Simulation summary

DFT (PBEsol) predicts that ScTi$_4$Tl$_5$ in P4/mmm, No. 123 has a spin polarisation of the electronic states near the Fermi level of 6.58 % and a maximum atom-resolved spin moment of 0.405 Bohr magnetons.

DFT (PBEsol) predicts that NbCu$_2$ in P6/mmm, No. 191 has a wavenumber of the lowest-lying optical phonon at the Brillouin zone centre (negative if imaginary) of 109.9 cm-1.

As measured, SnS2 (P-3m1) at ambient pressure has a smallest direct gap of 2.88 eV (optical measurement). B1WC predicts that SnS2 in Fd-3m (at 2 GPa) has a theoretical lowest direct band-gap energy E$_{dir}$ of 2.252 eV.

r2SCAN meta-GGA gives Mn$_3$STe$_2$ in Imm2, No. 44 (remark: not the ground state) a total magnetic moment per atom of 2.50 Bohr magnetons per atom.

r2SCAN meta-GGA gives Ce$_2$Pt$_4$ZnPb$_3$ in P$\bar{4}$m2, No. 115 (remark: doubtful: it includes the strain energy of another functional's geometry) a formation enthalpy of -0.55 eV atom⁻¹.

r2SCAN+D3(BJ) predicts that Tl$_2$GeTe in I$\bar{4}$2d, No. 122 has a formation enthalpy of 0.06 eV atom⁻¹.

SevenNet-l3i5 (machine-learned potential) predicts that PbSn$_4$Se$_5$ in C2/m, No. 12 (-1.2% biaxial strain parallel to (001)) has a mean atomic volume of 27.9 Å³ per atom.

PET-OMat-S (machine-learned potential) predicts that Zr$_4$TiC$_4$ in I4/m, No. 87 has a formation enthalpy of -0.83 eV atom⁻¹.

DFT (PBEsol) predicts that Ni$_3$Co$_3$Ga$_2$ in Pmmm, No. 47 (+2.4% biaxial strain parallel to (001)) has a mean atomic volume of 11.2 Å³ per atom.

TASK predicts that Mg2PbSnTe4 in P2/m (remark: doubtful) has a m$_e$* of 0.23 mₑ.

HSE06 hybrid DFT gives MgCrF$_5$ in C2/c, No. 15 a mean atomic volume of 12.1 Å³ per atom.

mBJ gives Al$_4$Se$_4$TeS in Pmm2, No. 25 (-1.5% biaxial strain parallel to (100)) a m$_e$* of 0.56 mₑ.

optPBE-vdW gives Nb$_4$GaC$_2$P in P$\bar{6}$m2, No. 187 (4.5 GPa) a power reflection coefficient at 589 nm of 51.87 %, a real part of the complex refractive index at 589 nm of 3.873, a 589 nm extinction coefficient of 2.905, a real part of the complex refractive index at 193 nm of 2.117 and a 193 nm extinction coefficient of 2.636.

SevenNet-l3i5 (machine-learned potential) predicts that Ta5WMo6 in Immm has a wavenumber of the lowest-lying optical phonon at the Brillouin zone centre (negative if imaginary) of 92.42 cm-1.

r2SCAN meta-GGA gives ScAl$_6$BN$_8$ in P3m1, No. 156 a mean atomic volume of 10.4 Å³ per atom.

GW (G₀W₀@PBEsol) gives Rb$_2$TeBr$_2$Cl$_2$I$_2$ in C2/m, No. 12 (-3% [010] uniaxial strain) a theoretical lowest direct band-gap energy E$_{dir}$ of 3.580 eV.

MACE-MPA-0 (machine-learned potential) gives KPbCoH$_6$ in Cm, No. 8 a formation enthalpy of -0.07 eV atom⁻¹.

DFT-LDA predicts that C$_{12}$H$_{14}$N$_4$O$_6$Zn in P$\bar{1}$, No. 2 (0.5 GPa) has a m$_e$* of 1.75 mₑ.

SevenNet-l3i5 (machine-learned potential) gives TaMoIr2Co4 in Cmmm a mean atomic volume of 13.0 Å³ per atom.

HSEsol gives a 2D sheet of TiCl$_3$ (remark: doubtful: this k-mesh is coarse for a metal) an IP of 6.94 eV.

r2SCAN meta-GGA predicts that Zr$_4$Ag$_3$Pd$_5$Sn$_4$ in P$\bar{4}$3m, No. 215 has a unit-cell parameter a of 6.661 angstrom, a mass per unit volume of 9.524 g cm⁻³ and a mean nearest-neighbour distance of 2.865 angstrom.

rev-vdW-DF2 predicts that NbV$_2$S$_5$Se in P3m1, No. 156 has a mean atomic volume of 17.9 Å³ per atom.

MACE-MPA-0 (machine-learned potential) gives TaCrNb$_2$C$_4$ in C2/m, No. 12 (remark: without LO-TO splitting) a highest-frequency Γ mode without LO–TO splitting of 686 cm-1.

r2SCAN meta-GGA gives RbNiO$_6$I in P312, No. 149 (1.5 GPa) a m$_e$* of 3.08 mₑ.